formula	space group	system	method	remark	result	experiment
Ca2SrF6	I4/mmm	-	PET-MAD-S 1.6 (machine-learned potential)	-	single-crystal elastic constant C44 34.08 GPa; Poisson's ratio (Hill) 0.286; longitudinal wave speed c_L in a polycrystal 6.122 km/s; polycrystalline transverse sound velocity 3.351 km/s; θ_D from elastic constants 457.3 K	-
Ti2CoZnCa6O12	R32	-	GGA-PBEsol	-	calculated density 4.203 g/cm^3; mean nearest-neighbour distance 2.064 angstrom; lattice parameter a 9.210 angstrom; c 10.53 angstrom; ⟨d_NN⟩ (Zn site, 6-fold coordination) 2.166 angstrom	-
Zn3As2	Pn-3m	pressurized to 4 GPa	r²SCAN	-	calculated E_g 0.0 eV	Zn3As2 (α) at ambient pressure: band gap = 0.93 eV (298 K)
SrHfS6	-	sheet	GGA-PBEsol	-	DOS within ~0.2 eV of E_F 0.312 states/eV per atom	-
Bi3Sb	Pm	-	GGA-PBEsol	without LO-TO splitting	top zone-centre optical mode 119 cm⁻¹	-
Ni3CoTi4Si4	Pm	biaxial ε_∥ = +1%, (001) plane	GGA-PBE	-	longest Si–X distance (X = first-shell neighbor) 2.663 angstrom; out-of-plane strain normal to (001) -0.736 %	-
MgZn3Te4	Amm2	-	r²SCAN	-	lattice parameter a 4.379 angstrom; length of lattice vector b 8.772 angstrom; c 12.43 angstrom; calculated density 5.086 g/cm^3; mean nearest-neighbour distance 2.666 angstrom; shortest bond length from Zn to its first coordination sphere 2.640 angstrom	-
NbP	I41md	-	PET-OMAD-S (machine-learned potential)	without LO-TO splitting	top zone-centre optical mode 373 cm⁻¹	highest zone-centre phonon = 391 cm⁻¹ (single crystal, Raman at room temperature)
InB5N4Sb2	Cm	-	rev-vdW-DF2	doubtful: the cells may differ in a second way, such as a distortion that only some of them made, so their differences needn't come from the stated change	atomic volume 13 Å³/atom	-
AlCr4CuTe8	F-43m	-	MACE-MPA-0 (machine-learned potential)	without LO-TO splitting	top zone-centre optical mode 263 cm⁻¹	-
SnGeSi6	R3m	(0001) plane strained biaxially by +3.6%, remaining dimensions unchanged	GGA-PBE	without LO-TO splitting	top zone-centre optical mode 438 cm⁻¹	-
hexagonal Na3Sb	P63/mmc	pressurized to 0.5 GPa	CHGNet 0.3.0 (machine-learned potential)	-	atomic volume 29 Å³/atom	Na3Sb (P63/mmc) at ambient pressure: volume = 29.48 Å³/atom (diffraction)